First-principles data

Task: estimate the HSE06 hybrid DFT result for tetragonal In2Cd2AuRh (P4mm, tetragonal) (m/n superlattice, m = 1, n = 1).
Answer: average volume per atom 22.4 Å³ per atom

Task: estimate the PET-MAD-S 1.6 (machine-learned potential) result for orthorhombic Au2CuLa (Cmcm, orthorhombic).
Answer: average volume per atom 21.4 Å³ per atom

Task: estimate the SevenNet-0 (machine-learned potential) result for Ba2SbSnAs (P21/m).
Answer: average volume per atom 40.2 Å³ per atom

Q: What does r²SCAN+SOC give for HfCuGa (P63/mmc)?
A: The average volume per atom is 15.9 Å³ per atom.

Task: estimate the GGA-PBEsol result for hexagonal InAu6Ag (P-6m2, hexagonal).
Answer: average volume per atom 17.3 Å³ per atom

Measurements on Ti2N (I41/amd) find a volume of 12.58 Å³/atom (diffraction).
Q: What does BEEF-vdW give for delta′-Ti2N?
A: The average volume per atom is 12.7 Å³ per atom.

Q: What does PET-OMat-S (machine-learned potential) give for orthorhombic Au10CrTi (Pmma, orthorhombic) (m/n superlattice, m = 2, n = 2)?
A: The average volume per atom is 17.6 Å³ per atom.

Q: What does r2SCAN meta-GGA give for rhombohedral GeZrO3 (R3m, rhombohedral)?
A: The average volume per atom is 14.4 Å³ per atom.

Task: estimate the r2SCAN meta-GGA result for rhombohedral SnNi6Sb (R-3m, rhombohedral) (m/n superlattice, m = 2, n = 2).
Answer: average volume per atom 12.6 Å³ per atom

Q: What does SevenNet-0 (machine-learned potential) give for monoclinic In2NaKAs2 (P2_1/m, monoclinic) (m/n superlattice, m = 2, n = 2)?
A: The average volume per atom is 30.3 Å³ per atom.

Task: estimate the GGA-PBEsol result for In2BrCl (Pmmn) (2 + 2 superlattice).
Answer: average volume per atom 32.6 Å³ per atom

Q: What does r2SCAN meta-GGA give for tetragonal AgTlS (P4/nmm, tetragonal)?
A: The average volume per atom is 23.9 Å³ per atom.

Task: estimate the vdW-DF2 result for trigonal AlTiNa2Te4 (P-3m1, trigonal) (m/n superlattice, m = 1, n = 1).
Answer: average volume per atom 29.3 Å³ per atom

Task: estimate the GGA-PBEsol result for trigonal SnInMnMo3C2 (P3m1, trigonal) (m/n superlattice, m = 2, n = 2).
Answer: average volume per atom 13.8 Å³ per atom

Task: estimate the DFT-LDA result for tetragonal ordered Cd0.5Hg0.5Te (P4/mmm, tetragonal) (m/n superlattice, m = 1, n = 1).
Answer: average volume per atom 26.1 Å³ per atom

Task: estimate the GGA-PBEsol result for tetragonal SnCo2Mn4Si (P-4m2, tetragonal) (m/n superlattice, m = 1, n = 1) (remark: doubtful).
Answer: average volume per atom 11.8 Å³ per atom